Computed values

TaGeSi (space group Fdd2) / PET-OMAD-S (machine-learned potential) / E_f: -0.42 eV/atom
Ti-Cu-Al compound Ti₂CuAl₃ (space group R3̄m) / vdW-DF-cx / DOS near E_F (about ±0.4 eV): 0.859 states/eV per atom / near-E_F spin polarization: -4.03 % / largest on-site spin moment: 0.201 μB
Pt-Pd compound Pt₃Pd (space group Cmmm) / PBEsol+DMFT / computed bandgap: 0.00 eV
Hg₄SeTe₃ (space group Pm) / PET-OMat-S (machine-learned potential) / bulk modulus B_0: 35 GPa
MAX-phase V₂CGe, at a pressure of 6 GPa / r2SCAN / ρ(300 K): 25.1 μΩ-cm; vs experiment: V2CGe (P63/mmc) at ambient pressure: resistivity 21 μΩ cm (295 K)
cesium rubidium yttrium selenide (CsRbY₂Se₄) (space group P6̄m2) / r2SCAN / cell length a: 4.231 angstrom / c-axis lattice parameter: 16.32 angstrom / ρ: 4.674 g/cm³ / mean nearest-neighbor separation: 3.050 angstrom
SrSc2S4 (space group I422) / EV93 / one-third of the trace of the high-frequency dielectric tensor: 4.944 / mean long-wavelength refractive index: 2.223 / linear birefringence (e-ray index minus o-ray index): 0.247
Li₃Lu₂ScPt₃Sn₃ (space group Imm2), constrained to the Li₃Lu₂ScPt₃Ge₃ lattice / PBEsol (remark: without LO-TO splitting) / top zone-centre optical mode: 415 cm-1